First-principles data

Compound; Space group; Case; Functional; Result; observed
ZnC4H4S4; C2; -; r²SCAN; "a-axis length 8.944 Å; lattice parameter b 7.386 Å; unit-cell edge length c 7.484 Å; mass density 1.873 g/cm³; avg. NN distance rNN 1.433 Å; β (conventional cell) 118.2 degrees"; -
Sr2CdO3; I4/mmm; at 8 GPa; GGA-PBEsol; "a-axis length 3.473 Å; unit-cell edge length c 14.42 Å; mass density 6.408 g/cm³; avg. NN distance rNN 2.330 Å; shortest Cd nearest-neighbour distance 2.325 Å; maximum distance from Cd to its first-shell neighbors 2.456 Å"; -
CsRbThPbS4; P2/m; -; HSE; "a-axis length 7.492 Å; lattice parameter b 4.272 Å; unit-cell edge length c 8.153 Å; mass density 5.226 g/cm³; avg. NN distance rNN 2.977 Å; β (conventional cell) 106.9 degrees"; -
nitrosyl fluoride; P212121; 4.5 GPa; rVV10; "a-axis length 4.101 Å; lattice parameter b 3.426 Å; unit-cell edge length c 9.420 Å; mass density 2.459 g/cm³; volume strain εV -18.38 %"; NOF (solid) at ambient pressure: density 1.719 g/cm³
ordered Hf0.5Zr0.25Ti0.25O2; Cmm2; -; HSE; "a-axis length 6.743 Å; lattice parameter b 6.766 Å; unit-cell edge length c 6.329 Å; mass density 7.177 g/cm³; avg. NN distance rNN 2.016 Å"; -
CaScSb; P4/nmm; -; r²SCAN; "a-axis length 4.455 Å; unit-cell edge length c 8.217 Å; mass density 4.210 g/cm³; avg. NN distance rNN 3.115 Å"; -
ordered Mg0.5Cd0.25Zn0.25O; P4mm; -; r²SCAN; "a-axis length 3.106 Å; unit-cell edge length c 8.796 Å; mass density 5.684 g/cm³; avg. NN distance rNN 2.088 Å; shortest Mg nearest-neighbour distance 2.019 Å; maximum distance from Mg to its first-shell neighbors 2.197 Å"; -
Si3Se4; Pbam; -; r²SCAN; "a-axis length 8.225 Å; lattice parameter b 11.07 Å; unit-cell edge length c 3.567 Å; mass density 4.090 g/cm³; avg. NN distance rNN 2.437 Å; shortest Si nearest-neighbour distance 2.415 Å"; -
Mg5P4Sr; P-3m1; -; r²SCAN; "a-axis length 4.222 Å; unit-cell edge length c 13.80 Å; mass density 2.597 g/cm³; avg. NN distance rNN 2.644 Å"; -
ordered Mg1.5Zn0.5In; P4/mmm; -; r²SCAN; "a-axis length 3.150 Å; unit-cell edge length c 12.69 Å; mass density 4.850 g/cm³; avg. NN distance rNN 3.001 Å"; -
rock-salt ScN; Fm-3m; -; r²SCAN; "a-axis length 4.510 Å; mass density 4.270 g/cm³; avg. NN distance rNN 2.255 Å"; a = 4.502 Å (rocksalt), density 4.21 g/cm³ (cubic, theoretical density)
cuprous chromite; Cmcm; +1.5% uniaxial strain parallel to [100]; GGA-PBEsol; "a-axis length 3.002 Å; lattice parameter b 4.911 Å; unit-cell edge length c 11.45 Å; mass density 5.805 g/cm³; avg. NN distance rNN 1.867 Å; shortest Cu nearest-neighbour distance 1.833 Å"; -
BBaBrO3Pb; P3; biaxial ε∥ = +2.4%, (0001) plane; r²SCAN; "a-axis length 5.239 Å; unit-cell edge length c 6.987 Å; mass density 4.831 g/cm³; avg. NN distance rNN 1.970 Å; shortest Ba nearest-neighbour distance 2.606 Å; maximum distance from Ba to its first-shell neighbors 2.606 Å"; -
AgGeHgNaSSe3; P1; biaxial ε∥ = +1%, (010) plane; HSE; "a-axis length 5.847 Å; lattice parameter b 5.765 Å; unit-cell edge length c 7.583 Å; mass density 5.172 g/cm³; avg. NN distance rNN 2.437 Å; shortest S nearest-neighbour distance 2.228 Å"; -
ordered Ge0.75Si0.25C; P-6m2; -; r2SCAN+rVV10; "a-axis length 3.183 Å; unit-cell edge length c 13.77 Å; mass density 4.041 g/cm³; avg. NN distance rNN 1.838 Å"; -
BiKSr; P4/nmm; -; HSE; "a-axis length 5.689 Å; unit-cell edge length c 8.581 Å; mass density 4.014 g/cm³; avg. NN distance rNN 3.432 Å; average nearest-neighbor distance for potassium atoms 3.544 Å"; -
ordered Ga0.75Al0.25P0.25As0.75; R3m; -; HSE; "a-axis length 3.980 Å; unit-cell edge length c 39.01 Å; mass density 4.580 g/cm³; avg. NN distance rNN 2.422 Å; shortest Ga nearest-neighbour distance 2.369 Å; maximum distance from Ga to its first-shell neighbors 2.462 Å"; -
Ag2CdGeSe2Te2; C2; biaxial ε∥ = +0.75%, (100) plane; r²SCAN; "a-axis length 13.67 Å; lattice parameter b 6.180 Å; unit-cell edge length c 6.152 Å; mass density 5.767 g/cm³; avg. NN distance rNN 2.552 Å; shortest Ag nearest-neighbour distance 2.630 Å"; -
O4Sn3Zn; Amm2; biaxial ε∥ = -3%, (001) plane; HSE06+D3; "a-axis length 3.763 Å; lattice parameter b 7.198 Å; unit-cell edge length c 9.774 Å; mass density 6.090 g/cm³; avg. NN distance rNN 2.066 Å; shortest Zn nearest-neighbour distance 1.970 Å"; -
SnBr2; C2/m; at 4 GPa; r2SCAN+rVV10; "a-axis length 12.32 Å; lattice parameter b 4.200 Å; unit-cell edge length c 9.580 Å; mass density 5.600 g/cm³; avg. NN distance rNN 2.848 Å; shortest Sn nearest-neighbour distance 2.791 Å"; SnBr2 (Pnma) at ambient pressure: density 4.92 g/cm³
BaFeP2Rh; I-4m2; -; r²SCAN; "a-axis length 3.874 Å; unit-cell edge length c 12.59 Å; mass density 6.290 g/cm³; avg. NN distance rNN 2.489 Å; average distance from Ba to its 22 nearest neighbors 3.669 Å"; -
Au5GeIn; P4/mmm; -; r²SCAN; "a-axis length 4.367 Å; unit-cell edge length c 6.908 Å; mass density 14.78 g/cm³; avg. NN distance rNN 2.730 Å"; -
Ni2Si2Sr; I4/mmm; -; r²SCAN; "a-axis length 4.060 Å; unit-cell edge length c 10.17 Å; mass density 5.175 g/cm³; avg. NN distance rNN 2.478 Å; average distance from Si to its 4 nearest neighbors 2.291 Å"; -
Be2Cd3STe4; Imm2; at 2 GPa; r²SCAN; "a-axis length 4.181 Å; lattice parameter b 20.96 Å; unit-cell edge length c 6.041 Å; mass density 5.633 g/cm³; avg. NN distance rNN 2.424 Å; shortest Cd nearest-neighbour distance 2.586 Å"; -
δ-Al3Pd2; -; 4.5 GPa; r²SCAN; "a-axis length 4.167 Å; unit-cell edge length c 5.129 Å; mass density 6.324 g/cm³; avg. NN distance rNN 2.509 Å; shortest Al nearest-neighbour distance 2.502 Å; maximum distance from Al to its first-shell neighbors 3.017 Å"; "Al3Pd2 (P-3m1) at ambient pressure: a = 4.227, c = 5.167 Å; Al3Pd2 (P-3m1) at ambient pressure: density 6.132 g/cm³ (X-ray)"
GeNi3; P63/mmc; +2.4% uniaxial strain parallel to [1-100]; r²SCAN; "a-axis length 5.104 Å; unit-cell edge length c 4.014 Å; mass density 9.269 g/cm³; avg. NN distance rNN 2.480 Å; shortest Ni nearest-neighbour distance 2.476 Å; maximum distance from Ni to its first-shell neighbors 2.564 Å"; -
ordered MgS0.5Se0.5; P-4m2; +2.4% uniaxial strain parallel to [001]; r²SCAN; "a-axis length 4.061 Å; unit-cell edge length c 5.926 Å; mass density 2.713 g/cm³; avg. NN distance rNN 2.493 Å; shortest S nearest-neighbour distance 2.471 Å; maximum distance from S to its first-shell neighbors 2.471 Å"; -
TaBSe; R-3m; -; r2SCAN+D3(BJ); "a-axis length 3.238 Å; unit-cell edge length c 29.52 Å; mass density 10.06 g/cm³; avg. NN distance rNN 2.288 Å"; -
InIr3V2; P4/mmm; -; r²SCAN; "a-axis length 2.835 Å; unit-cell edge length c 10.97 Å; mass density 14.94 g/cm³; avg. NN distance rNN 2.642 Å; average distance from In to its 12 nearest neighbors 2.873 Å"; -
Ca3N6W2; I4/mmm; -; r²SCAN; "a-axis length 3.885 Å; unit-cell edge length c 19.68 Å; mass density 6.397 g/cm³; avg. NN distance rNN 2.045 Å; shortest W nearest-neighbour distance 1.806 Å; maximum distance from W to its first-shell neighbors 1.984 Å"; -
Ge3Pb; I-42d; -; r²SCAN; "a-axis length 6.020 Å; unit-cell edge length c 11.91 Å; mass density 6.543 g/cm³; avg. NN distance rNN 2.541 Å; average distance from Pb to its 4 nearest neighbors 2.726 Å"; -
Zr2N2O; I4/mmm; -; r²SCAN; "a-axis length 4.014 Å; unit-cell edge length c 11.06 Å; mass density 4.220 g/cm³; avg. NN distance rNN 2.043 Å"; -